{"formula": "Bi1 Sb1 Sc2 Se2 Te4", "case": "2D sheet", "xc": "DFT-LDA", "electron affinity [eV]": 4.9}
{"formula": "rhombohedral Sb1 Sc1 Se2 Te1", "sg": "R3m", "xc": "PBE+D3(BJ)", "energy of formation [eV/atom]": -0.8}
{"formula": "schiavinatoite (BNbO4)", "case": "(110)-oriented surface, 8.9 Å thick film", "xc": "PET-OMAD-S (machine-learned potential)", "surface energy [J/m2]": 1.4}
{"formula": "tetragonal Ag1 Br4 Cu3", "sg": "P-42m", "case": "neutral Cu-on-Ag antisite defect (Cu_Ag), -2% biaxial epitaxial strain on (001) (ordered-phase indexing), 32-atom simulation cell, elemental phases as reference", "xc": "MACE-MPA-0 (machine-learned potential)", "defect formation energy [eV]": 0.2}
{"formula": "triclinic C1 Hf2 N1", "sg": "P-1", "xc": "r2SCAN+SOC", "density of states within about 0.4 eV of the Fermi level [states/eV per atom]": 0.212}
{"formula": "trigonal Al3 Cu1 Ir1", "sg": "P3m1", "xc": "SevenNet-l3i5 (machine-learned potential)", "volume [Å³/atom]": 15}
{"formula": "(110) rutile titania surface", "sg": "P4_2/mnm", "case": "6.4 Å thick film", "experiment": "ionisation energy 8 eV ((110) face)", "xc": "DFT (PBEsol)", "ionization energy [eV]": 7.4}
{"formula": "gamma-gallium(II) selenide", "sg": "R3m", "case": "2D sheet, 2-layer-thick film", "xc": "PBE+D3(BJ)", "cleavage energy [J/m2]": 0.3}
{"formula": "trigonal Nb2C (niobium subcarbide)", "sg": "P-3m1", "case": "S substitutional on C (S_C), doped with 25% sulfur", "xc": "DFT (PBE)", "density of states within about 0.4 eV of the Fermi level [states/eV per atom]": 0.529}
{"formula": "orthorhombic Ag1 Al3", "sg": "Cmmm", "case": "neutral Ag-on-Al antisite defect (Ag_Al) (next to 4 Ag and 8 Al), supercell of 32 atoms, under silver-rich conditions", "xc": "DFT (PBE)", "remark": "doubtful: it includes the strain energy of another functional's geometry", "defect formation energy [eV]": -0.1}
{"formula": "monoclinic Sb4 Se3 Te3", "sg": "Pm", "xc": "PBE+D3(BJ)", "lattice constant a [Å]": 11.66, "lattice constant b [Å]": 4.113, "lattice constant c [Å]": 12.30, "density [g/cm³]": 6.233, "mean distance to the nearest neighbour [Å]": 2.771, "β of the conventional cell [°]": 90.07}
{"formula": "(100) monoclinic Ge1 Si1 Ti2 surface", "sg": "C2/m", "case": "8.7 Å thick film", "xc": "DFT-LDA", "work function [eV]": 4.0}
{"formula": "(010) orthorhombic Au1 Cu1 Sn2 surface", "sg": "Imm2", "case": "15.7 Å thick film", "xc": "DFT (PBEsol)", "surface energy [J/m2]": 1.2}
{"formula": "3C-silicon carbide", "sg": "F-43m", "case": "P substitutional on C (P_C), doped with 6.25% phosphorus", "xc": "hybrid DFT (HSE06)", "remark": "doubtful", "net spin moment of the cell [μB]": 0.250, "largest spin moment on one atom [μB]": 0.005}
{"formula": "Pd", "sg": "Fm-3m", "case": "(001) surface, 13.6 Å film", "experiment": "Pd (fcc, Fm-3m): mean surface energy 2.1 J/m²", "xc": "MEAM (force field)", "surface energy [J/m2]": 1.7}
{"formula": "(001) orthorhombic Ru1 Si1 Ti1 surface", "sg": "Pnma", "case": "14.5 Å thick film", "xc": "DFT (r2SCAN)", "remark": "doubtful: it includes the strain energy of another functional's geometry", "surface energy [J/m2]": 2.6}
{"formula": "(001) E-phase TiNiSi surface", "case": "7.0 Å thick film", "xc": "DFT-LDA", "density of states within about 0.2 eV of the Fermi level [states/eV per atom]": 1.031}
{"formula": "PtCu5", "sg": "Cmmm", "xc": "DFT (PBEsol)", "density of states within about 0.2 eV of the Fermi level [states/eV per atom]": 0.320}
{"formula": "cubic Mn3 S4 Zn1", "sg": "Pm-3m", "xc": "DFT-LDA", "bulk modulus [GPa]": 94}
{"formula": "tetragonal Cu1 Fe1 Mg1 Mo1", "sg": "P4mm", "xc": "DFT (PBE)", "calculated band gap [eV]": 0.0}
{"formula": "trigonal Al3 Ni1 Pd1", "sg": "P3m1", "xc": "revPBE", "density of states within about 0.2 eV of the Fermi level [states/eV per atom]": 0.245}
{"formula": "rhombohedral Ge1 Si9", "sg": "R3m", "case": "neutral Ge-on-Si antisite defect (Ge_Si) (site 3 of 9), supercell of 30 atoms, under germanium-rich conditions", "xc": "DFT (PBEsol)", "defect formation energy [eV]": 0.1}
{"formula": "(110) zinc blende gallium(III) nitride surface", "case": "4.8 Å thick film", "xc": "DFT (PBEsol)", "surface energy [J/m2]": 2.0}
{"formula": "wurtzite CdS", "sg": "P63mc", "case": "(11-20) surface, 8.3 Å film", "xc": "DFT-LDA", "remark": "doubtful: it includes the strain energy of another functional's geometry", "surface energy [J/m2]": 0.5}